DFT results

Calculations on ilmenite-type MgSnO3(11-20) (8.0 Å film) with HSE06 hybrid DFT yield a VBM depth below vacuum of 7.84 eV.

With DFT-LDA, we obtain for the neutral Sb_In defect (next to 3 P and 1 Sb) in As1 In5 P2 Sb2 (#8) (30-atom cell, from the pure elements) (remark: doubtful: it includes the strain energy of another functional's geometry) an E_f of 1.51 eV.

With DFT (PBE), we obtain for the (100) surface of Co2NiSi6 (I4/mmm) (5.6 Å film) (remark: doubtful: it includes the strain energy of another functional's geometry) an E_surf of 1.61 J m⁻².

Calculations on the (101) surface of CuO (P42/mmc) (10.1 Å film) with PBE+D3(BJ) (remark: doubtful: it includes the strain energy of another functional's geometry) yield an E_surf of 1.24 J m⁻².

With DFT (PBE), we obtain for Ge1 Na4 O8 Sn1 Zn2 (#2) a mean interatomic distance between tin and its 6 nearest neighbouring atoms of 2.115 Å.

With r2SCAN meta-GGA, we obtain for C1 N1 Ti2(11-20) (#166) (4.5 Å film) a work function Φ of 3.69 eV.

Calculations on Al1 In1 O6 Sc1 Y1 (#146) with SCAN yield a cell volume per atom of 11.7 Å^3/atom.

Calculations on Nb2 Se3 (#2) with DFT (PBE) yield a near-Fermi-level density of states (DOS, window half-width ≈ 0.4 eV) of 0.484 states/eV per atom.

Calculations on the neutral V_N defect in N1 Zr2 (#136) (24-atom cell) with TPSS (remark: doubtful: the average over energy may be far from the value at the Fermi level itself, and can even change the other way) yield a near-Fermi-level density of states (DOS, window half-width ≈ 0.4 eV) of 0.621 states/eV per atom.

With PET-OMat-S (machine-learned potential), we obtain for trigonal Te(10-11) (#152) (16.0 Å film) an E_surf of 0.19 J m⁻².

With DFT (PBEsol), we obtain for an isolated sheet of Pd2 Pt1 S5 Se1 a mean nearest-neighbour distance of 2.381 Å, a thickness d from the bottommost to the topmost atom of 2.579 Å, an a-axis lattice constant of 6.130 Å, a b-axis lattice constant of 10.62 Å, a mean interatomic distance between platinum and its 6 nearest neighbouring atoms of 2.392 Å and a mean interatomic distance between palladium and its 6 nearest neighbouring atoms of 2.389 Å.

Calculations on Al3 In1 N6 Sc2(10-10) (#157) (14.8 Å film) with DFT (PBE) yield an electron affinity of 2.14 eV.

With DFT (PBEsol), we obtain for alpha-Pb3V2O8 (C2) an a-axis lattice constant of 9.355 Å, a b-axis lattice constant of 6.237 Å and a c lattice constant of 7.438 Å. Experiment gives it a = 9.348 Å (diffraction, on the paper's own axes).

Calculations on α-SnO (P4/nmm) with rev-vdW-DF2 yield a cell volume per atom of 17.9 Å^3/atom. Experiment gives it a volume of 18.13 Å³/atom (296 K, diffraction).

Calculations on Al1 C1 Cr1 Ti1 (#164) with r2SCAN meta-GGA yield a calculated energy band gap of 0.00 eV.

With DFT (PBE), we obtain for Al2 Ga1 In3 Sb6 (#115) an a-axis lattice constant of 4.546 Å and a c lattice constant of 19.29 Å.